Task: estimate the DFT-r2SCAN result for ordered Sn0.25Si0.75 (#156) (with the lattice vectors of GeSi3).
Answer: bulk modulus 126 GPa

When BPO4 (I-4) is measured, the bulk modulus is 56 GPa (powder, high-pressure X-ray diffraction).
Task: estimate the PET-OMat-S (machine-learned potential) result for cristobalite-type boron orthophosphate.
Answer: bulk modulus 60 GPa

Q: What does PET-OMat-S (machine-learned potential) give for ZrTiGeSi3 (C2)?
A: The bulk modulus is 121 GPa.

Task: estimate the PET-OMat-S+D3(BJ) (machine-learned potential) result for ordered MoSe1.5Te0.5 (#164).
Answer: bulk modulus 52 GPa

Task: estimate the PET-OMat-S (machine-learned potential) result for Co3 Fe1 Ge1 Si3 (#146).
Answer: bulk modulus 193 GPa

Q: What does MACE-MPA-0+D3(BJ) (machine-learned potential) give for ordered In0.625Ga0.375S (#156)?
A: The bulk modulus is 26 GPa.

Q: What does PET-MAD-S 1.6 (machine-learned potential) give for ordered Ba0.5Sr0.5H2 (#123)?
A: The bulk modulus is 31 GPa.

Task: estimate the PET-OMAD-S (machine-learned potential) result for Hf4 Mo1 Si6 Ta5 (#143).
Answer: bulk modulus 176 GPa

In experiments on AgI (P63mc), the bulk modulus is 24 GPa (β).
Q: What does DFT-PBEsol give for beta-silver monoiodide?
A: The bulk modulus is 34 GPa.

Measurements on NbN (hexagonal epsilon-NbN, P63/mmc) find a bulk modulus of 373.3 GPa (ceramic, 300 K, ultrasonic interferometry).
Q: What does DFT-PBE give for NbN (niobium(III) nitride) (#186)?
A: The bulk modulus is 226 GPa.

As measured, HfGeO4 (I41/a) has a bulk modulus of 242 GPa (high-pressure angle-dispersive powder X-ray diffraction).
Q: What does MACE-MPA-0+D3(BJ) (machine-learned potential) give for HfGeO4 (hafnium germanate) (#31)?
A: The bulk modulus is 205 GPa.

Q: What does DFT-PBEsol give for Ru1 W1 (#187)?
A: The bulk modulus is 326 GPa.

Q: What does PET-OMAD-S+D3(BJ) (machine-learned potential) give for GeSnS3Se (P3m1)?
A: The bulk modulus is 47 GPa.

Q: What does EAM (force field) give for ordered W0.75Mo0.25Fe2 (#156)?
A: The bulk modulus is 241 GPa.

Experimentally, ZrN (Fm-3m) has a bulk modulus of 216 GPa (single crystal, from measured single-crystal elastic constants).
Task: estimate the DFT-PBE result for B1 zirconium(III) nitride.
Answer: bulk modulus 252 GPa

Q: What does DFT-PBEsol give for ordered In0.5Al0.5N (#156)?
A: The bulk modulus is 162 GPa.